Simulation summary

| Compound | Symmetry | System | measured | Functional | Remark | Result |
|---|---|---|---|---|---|---|
| InP | - | +2% [111] uniaxial strain, lateral dimensions fixed | - | PET-MAD-S 1.6+D3(BJ) (machine-learned potential) | - | ΔE vs. the undeformed cell 3.823 meV per atom; σ (uniaxial, tension positive) 2.368 GPa |
| WPb$_2$ | P6$_2$22 | (0001)-plane biaxial strain: +2% | - | PET-MAD-S 1.6 (machine-learned potential) | - | V/N 23 Å³/atom |
| NbSiC2 | P3m1 | P3m1 order with 38% unlike pairs | - | WC | - | calculated energy gap 0.0 eV |
| InGaAsP | R3m | - | - | DFT-PBEsol | - | Voigt–Reuss–Hill shear modulus 34.84 GPa; Hill-averaged Young's modulus 88.79 GPa; single-crystal elastic constant C11 113.8 GPa; single-crystal elastic constant C12 40.98 GPa; single-crystal elastic constant C13 36.40 GPa; single-crystal elastic constant C33 135.1 GPa |
| CdI$_2$ | - | sheet | - | DFT (LDA) | - | CBM depth below vacuum 4.1 eV |
| ZrReS$_3$Te | P3m1 | (0001)-plane biaxial strain: +2.4% | - | PBE+D3(BJ) | - | calculated energy gap 0.0 eV |
| InGa$_2$AsSb$_2$ | Cm | +2.4% uniaxial deformation along [100] | - | MACE-MPA-0+D3(BJ) (machine-learned potential) | - | V/N 29 Å³/atom |
| GeSi$_5$C$_5$Sn | Cm | - | - | PW91 | - | calculated energy gap 0.0 eV |
| Mn3Ag4ZnO8 | C2/m | - | - | PBE+U | - | V/N 12 Å³/atom |
| HfSi$_5$N$_8$ | I$\bar{4}$ | - | - | GFN1-xTB (tight binding) | - | single-crystal elastic constant C33 246.6 GPa; single-crystal elastic constant C44 80.98 GPa |
| HfNiSi$_2$ | Pmn2$_1$ | - | - | DFT-PBEsol | - | unit cell dimension a 3.831 angstrom; unit cell dimension b 5.615 angstrom; lattice constant c 5.128 angstrom; mass density 8.833 g/cm³; avg. NN distance r$_{NN}$ 2.436 angstrom; d$_{min}$(Ni–first shell) 2.347 angstrom |
| Cs$_2$CuF$_6$ | Fm$\bar{3}$m | (001)-plane biaxial strain: -3% | unstrained Cs2CuF6 (Fm-3m): volume 19.41 Å³/atom (diffraction) | PW91 | - | V/N 20 Å³/atom |
| ordered Ge$_{0.25}$Si$_{0.75}$O$_2$ | Cmmm | - | - | DFT-PBEsol | - | mass density 4.784 g/cm³; avg. NN distance r$_{NN}$ 1.781 angstrom |
| Mo$_3$AlC$_2$ MAX phase | - | (0001)-plane biaxial strain: +1.2% | - | DFT-r2SCAN | - | density of states within about 0.4 eV of the Fermi energy 0.707 states/eV per atom; ΔE vs. the undeformed cell 4.199 meV per atom; average in-plane stress (σ$_{xx}$ + σ$_{yy}$)/2 (tensile > 0) 4.508 GPa |
| CoPtSi$_2$ | Pmc2$_1$ | - | - | optB88-vdW | - | density of states within about 0.2 eV of the Fermi energy 0.231 states/eV per atom |
| MgH$_2$ | P4$_2$/mnm | at a pressure of 16 GPa | - | DFT-PBE | without LO-TO splitting | maximum zone-center phonon frequency (no LO-TO splitting) 1817 cm⁻¹ |
| BaAl2RuO6 | P21/m | - | - | MACE-MPA-0 (machine-learned potential) | without LO-TO splitting | maximum zone-center phonon frequency (no LO-TO splitting) 913 cm⁻¹ |
| ordered Si$_{0.5}$Ge$_{0.25}$Sn$_{0.25}$ | Pmm2 | (001)-plane biaxial strain: +1% | - | DFT-r2SCAN | - | V/N 24 Å³/atom |
| TiSnSi$_2$O$_8$ | Pmmm | - | - | MACE-MPA-0 (machine-learned potential) | - | V/N 10 Å³/atom |
| MgZnO2 | P3m1 | +1% biaxial strain in the (0001) plane | - | PBE+D3(BJ) | - | V/N 12 Å³/atom |
| K$_3$HI$_2$ | P4/mmm | - | - | GW (G0W0 from PBE) | - | calculated E$_g$^dir 5.819 eV |
| ordered PtNiGe$_{0.5}$Si$_{1.5}$ | Pm | - | - | WC | - | density of states within about 0.2 eV of the Fermi energy 0.254 states/eV per atom |
| ordered Bi$_2$S$_{1.5}$Te$_{1.5}$ | R3m | (0001)-plane biaxial strain: -0.5% | unstrained Bi2S1.5Te1.5 (alloy, R-3m): band gap 0.2 eV (ARPES at 10-80 K) | PBE0 | - | calculated energy gap 1.2 eV |
| ordered Hf$_{0.5}$Zr$_{0.5}$O$_2$ | Cmmm | -0.8% uniaxial deformation along [001] | - | DFT-PBEsol | - | unit cell dimension a 6.846 angstrom; unit cell dimension b 6.860 angstrom; lattice constant c 3.194 angstrom; mass density 7.388 g/cm³; avg. NN distance r$_{NN}$ 2.079 angstrom; d$_{min}$(O–first shell) 2.077 angstrom |